Computed values

TiSiO4 [C2], -1% biaxial strain in the (001) plane by PBEsol (remark: doubtful) -> m_e* 4.92 mₑ
monoclinic Mg4CdHgO6 [P2/m, no. 10] by LDA -> theoretical density 6.733 g/cm³, mean NN distance 2.126 Å, lattice parameter a 5.286 Å, b lattice parameter 3.056 Å, c lattice constant 7.729 Å, angle between the a and c axes of the conventional cell 90.42 °
Re2S3Se, sheet by PBE (remark: doubtful) -> WF 4.26 eV
anatase HfO2 by PBE (remark: without LO-TO splitting) -> highest optical phonon frequency at Γ 636 cm^-1 [observed: HfO2 (monoclinic, P21/c): highest zone-centre phonon = 774 cm⁻¹ (highest Raman-active mode, Raman spectroscopy)]
trigonal InGa2Al3N6 [P31m, no. 157] by r²SCAN+D3(BJ) -> second-order elastic constant C33 380.8 GPa, second-order elastic constant C44 94.61 GPa, isotropic Poisson ratio (VRH) 0.268, Vickers hardness (empirical model) 16.34 GPa, aggregate compressional wave velocity V_P 8.192 km/s, polycrystalline shear wave velocity 4.613 km/s
Li2NbSe2 [P-4m2], +0.8% biaxial strain in the (001) plane by r2SCAN -> lattice parameter a 4.203 Å, c lattice constant 5.841 Å, theoretical density 4.261 g/cm³, mean NN distance 2.556 Å, shortest Li nearest-neighbour distance 2.575 Å, maximum distance from Li to its first-shell neighbors 2.575 Å
rhombohedral Cd2SnSiO6 [R3, no. 146], in the Mg2SnSiO6 lattice by r2SCAN -> computed bandgap 3.23 eV
trigonal In4Te2SeS [P3m1, no. 156], ε_biax = -1.5% in the (0001) plane by PBE+D3(BJ) -> total energy per atom referenced to zero strain 3.335 meV atom⁻¹, mean in-plane normal stress in the tension-positive convention -1.035 GPa
orthorhombic HfVO4 [Pmc21, no. 26] by PBEsol -> computed bandgap 0.00 eV
trigonal Ca2AsCl [P3m1, no. 156] by PBEsol -> m_e* 0.32 mₑ
tetragonal KLiZnS2 [I-4m2, no. 119] by PBEsol -> total (electronic + ionic) dielectric constant 10.5
hexagonal HfTa5N6 [P-6m2, no. 187] by PET-OMat-S (machine-learned potential) -> enthalpy of formation -1.21 eV/atom
alpha′-NaV2O5 by PBE+U (remark: doubtful: a reported test of magnetic order or of stability may not show what is said of it) -> net magnetic moment μ 0.12 μ_B/atom
TiNbCu3 [I4mm], +0.5% biaxial strain in the (001) plane by PBEsol -> net magnetic moment μ 0.04 μ_B/atom
orthorhombic tridymite (SiO2) [C2221], +2.4% biaxial strain in the (001) plane, other dimensions held by Tersoff (force field) -> total energy per atom referenced to zero strain 8.807 meV atom⁻¹, mean in-plane normal stress in the tension-positive convention 3.650 GPa
clinopyroxene NaVGe2O6 by PBE+U -> net magnetic moment μ 0.20 μ_B/atom
rhombohedral BiAlO3 by PBE -> volume per atom 11.4 Å³ per atom
cubic NiSi2 [Fm-3m, no. 225] by GFN1-xTB (tight binding) -> second-order elastic constant C11 96.55 GPa, second-order elastic constant C12 97.38 GPa, second-order elastic constant C44 18.53 GPa
CsSb [P63/mmc] by PET-OMat-S (machine-learned potential) -> volume per atom 78.0 Å³ per atom [observed: CsSb (P212121): volume = 46.16 Å³/atom (diffraction)]
monoclinic Co3Pd [C2/m, no. 12], non-spin-polarized by PBEsol -> volume per atom 11.1 Å³ per atom
rhombohedral Ca2SiCO6 [R32, no. 155] by PBE (remark: doubtful) -> direction-averaged hole mass m_h (harmonic mean) 4.629 mₑ
tetragonal Pt2NiCu9 [P4/mmm, no. 123], shear strain of +1.2% between the [001] and [100] directions by PBE (remark: doubtful) -> electronic density of states near the Fermi level (within about 0.4 eV) 0.467 states/eV per atom
cubic ScTaReZn [F-43m, no. 216] by r2SCAN -> electronic density of states near the Fermi level (within about 0.2 eV) 0.564 states/eV per atom, mean carrier speed at the Fermi energy 3.607 10⁵ m/s
rhombohedral FeInGaO4 [R3m, no. 160] by PBE (remark: not the ground state) -> electronic density of states near the Fermi level (within about 0.2 eV) 0.427 states/eV per atom, spin polarisation in the vicinity of the Fermi level -92.76 %, largest on-site spin moment 3.353 Bohr magnetons
Cs2LiInCl6 [R-3m] by PBEsol -> theoretical density 3.653 g/cm³, mean NN distance 2.741 Å, lattice parameter a 7.246 Å, c lattice constant 36.01 Å, average In-site bond length (6 nearest neighbors) 2.516 Å [observed: a = 7.318, c = 36.24 Å (diffraction)]
vacancy-ordered double perovskite Rb2HfCl6 by PBE -> volume per atom 31.7 Å³ per atom
LaAuIn [P-62m] by MACE-MPA-0 (machine-learned potential) -> compression modulus 65 GPa
cubic Tl2SnCl6 [Fm-3m, no. 225], +1.6% (110) biaxial strain, out-of-plane dimension fixed by HSE06@PBE -> computed bandgap 3.78 eV
monoclinic Ag3In3Bi2 [Pm, no. 6], ε_biax = +2% in the (001) plane by r2SCAN -> lattice parameter a 5.783 Å, b lattice parameter 4.644 Å, c lattice constant 7.445 Å, theoretical density 9.137 g/cm³, mean NN distance 2.910 Å, shortest Ag nearest-neighbour distance 2.845 Å
La2MnAlO6 [P4/mmm] by PBE (remark: doubtful) -> net magnetic moment μ 0.35 μ_B/atom
wurtzite SiC by LDA -> computed E_g (direct) 3.891 eV [observed: SiC (cubic, F-43m): smallest direct gap = 6.0 eV (300 K)]
monoclinic Pb3Se2Te [C2/c, no. 15] by LAK (remark: doubtful: it includes the strain energy of another functional's geometry) -> total energy with respect to the C2/m-ordered phase 3.176 meV atom⁻¹